Simulation summary

[DFT (r2SCAN)] Be2PbSiAs4 [I-4]: bulk elastic modulus = 71 GPa
[DFT (r2SCAN)] HfSiS [P4/nmm]: bulk elastic modulus = 140 GPa
[r²SCAN+rVV10] Sc2SeS2 [Fdd2], NM calculation: formation enthalpy = -2.13 eV/atom
[DFT (r2SCAN)] ordered Rb0.25Na0.75Hg(221) [Pmma]: E_vac − EF = 2.60 eV
[r²SCAN+U] BaSrMn2O6 [P63/mmc]: largest local moment = 2.55 μB, FM stabilisation energy against the most favourable competing order = -65 meV per magnetic atom
[Boltzmann equation in PBEsol] defect chalcopyrite HgIn2Te4, temperature: 300: average phonon thermal conductivity at room temperature from Boltzmann transport with the PBEsol functional = 1.34 W/mK, smallest principal value of the PBEsol BTE lattice thermal conductivity tensor at room temperature = 1.34 W/mK, PBEsol-BTE phonon thermal conductivity anisotropy factor (maximum/minimum) at room temperature = 1.00, PBEsol-BTE average phonon linewidth normalized by frequency at room temperature = 1.54 %, ratio of off-diagonal to total phonon thermal conductivity at room temperature in a PBEsol BTE calculation = 2.98 %
[DFT (r2SCAN)] AgSeO4 [C2/c]: net spin moment = 0.17 μB per atom
[DFT (r2SCAN)] Li2Y4InGe4 [C2/m]: formation enthalpy = -0.84 eV/atom
[a photodiode's simulation (drift-diffusion, with HSE06's gap and AMSET on r²SCAN's bands)] beta-PtO2 [Pnnm]: saturation current density J_sat = 318.9 A/cm², quantum efficiency η at λ = 248 nm = 100 %
[hybrid DFT (HSE06)] 2H-WSe2 [P63/mmc]: calculated band-gap energy = 1.50 eV [lab value: band gap 1.2 eV (layer-type)]
[DFT (r2SCAN)] Pu3Al(110) [Pm-3m]: specific surface energy = 1.29 J/m^2
[r²SCAN+rVV10] CuMgInTe3 [I-42d]: calculated band-gap energy = 0.94 eV
[r²SCAN+rVV10] NaZn2GaTe4 [I-42m]: density ρ = 4.96 g/cm³, formation energy with respect to competing phases = 59 meV atom⁻¹, cohesion energy = 2.75 eV/atom
[DFT (r2SCAN)] HfTiN(021) [Pmn21]: specific surface energy = 2.11 J/m^2
[Meep, on r²SCAN] Sc3ZrO [Cm]: polarization extinction ratio (PER) of the wire grid at 365 nm = 18.9 dB, WGP transmittance at 365 nm = 63 %
[r²SCAN+rVV10] VSbO4 [Pbcn]: mean atomic volume = 13.1 Å3/atom
[DFT (r2SCAN)] Ca2Zn5Ge [Cmcm]: density ρ = 5.18 g/cm³, formation energy with respect to competing phases = 39 meV atom⁻¹, cohesion energy = 2.29 eV/atom, density of states at the Fermi level = 0.52 per eV per atom
[r²SCAN+rVV10] AuAsS [Pca21]: formation enthalpy = -0.10 eV/atom
[r²SCAN+rVV10] LaNbGe3 [P63/mmc]: average interband ε2 from 800 to 2500 nm = 20.8, volume-normalized absorption cross-section of a small spherical particle in water, averaged over λ = 700–1350 nm = 4.3 μm² per μm³, volume-normalized absorption cross-section of a small spherical particle in water, averaged over λ = 400–700 nm = 9.0 μm² per μm³
[hybrid DFT (HSE06)] IrSb2 [P21/c]: BTE-calculated κ_latt in the direction of easiest heat flow at room temperature (DFT-HSE06) = 23.74 W/mK
[hybrid DFT (HSE06)] zinc-blende CdTe [F-43m], temperature: 300: component of the lattice thermal conductivity tensor along c at room temperature (DFT-HSE06, BTE) = 6.81 W/mK, HSE06 gain in phonon thermal conductivity at room temperature on removing isotope scattering = 1.86 % [lab value: thermal conductivity 7.5 W/(m K) (300 K)]
[r²SCAN+rVV10] luzonite-type In0.75Ga0.25As [P-43m]: formation enthalpy = -0.36 eV/atom
[DFT (r2SCAN)] KSi2O3N [P6322]: mean atomic volume = 13.8 Å3/atom
[r²SCAN+rVV10] Pd8Se [I4/mmm]: second-highest principal plasma energy divided by the highest = 0.88, solar absorptance of a flat surface = 26 %, visible light transmittance of a film 10 nm thick = 22 %, localized surface plasmon resonance quality factor −ε1/ε2 at 633 nm = 0.90, reflectance at 633 nm = 73 %, 633 nm reflectivity contrast between light polarizations = 2 points